## TiF2 (Fm-3m)
DFT (PBE) results
mass per unit volume: 4.08 g/cm³
ΔE vs. competing phases: 266 meV per atom
atomisation energy per atom: 5.24 eV atom⁻¹
experiment: TiF2 (phase not stated): density 3.79 g/cm³ (powder, 298 K)

## triclinic AgBi<sub>2</sub>F<sub>12</sub> (P-1)
r2SCAN+rVV10 results
enthalpy of formation: -1.87 eV atom⁻¹

## trigonal Pb<sub>3</sub>Al<sub>3</sub>SbSi<sub>2</sub>O<sub>14</sub> (P321)
r2SCAN+rVV10 results
theoretical minimum direct energy gap: 3.60 eV

## BiAl2I7 (No. 11)
r2SCAN+D4 results
enthalpy of formation: -0.60 eV atom⁻¹

## monoclinic NaUOsO<sub>6</sub> (Pc)
r2SCAN+U results
largest site-resolved magnetic moment: 1.17 μB
net magnetization: 0.00 T
energy of the lowest non-ferromagnetic order relative to the ferromagnetic state: -100 meV per magnetic atom

## tetragonal Li<sub>2</sub>U<sub>4</sub>O<sub>13</sub> (I4/mmm)
r2SCAN+U results
atomic volume: 15.7 Å³/atom

## cubic Na<sub>3</sub>P (Fm-3m)
HSE06 hybrid DFT results
magnetization M: 0.00 μ_B/atom

## orthorhombic ordered K<sub>0.5</sub>Li<sub>0.5</sub>F (Pna2<sub>1</sub>)
r2SCAN meta-GGA results
mass per unit volume: 2.50 g/cm³
ΔE vs. competing phases: 54 meV per atom
atomisation energy per atom: 4.04 eV atom⁻¹

## trigonal Cu<sub>2</sub>ZrS<sub>3</sub> (P-3m1)
r2SCAN meta-GGA results
enthalpy of formation: -0.93 eV atom⁻¹

## hexagonal LuCuSi (P6<sub>3</sub>/mmc)
DFT (PBE) results
atomic volume: 17.6 Å³/atom
experiment: volume 17.33 Å³/atom (diffraction)

## monoclinic Cs<sub>3</sub>Mn<sub>2</sub>F<sub>9</sub> (C2)
r2SCAN+U+rVV10 results
mass per unit volume: 4.44 g/cm³
ΔE vs. competing phases: 51 meV per atom

## cubic CrPt<sub>6</sub>Ge (Fm-3m)
DFT (PBE) results
atomic volume: 15.3 Å³/atom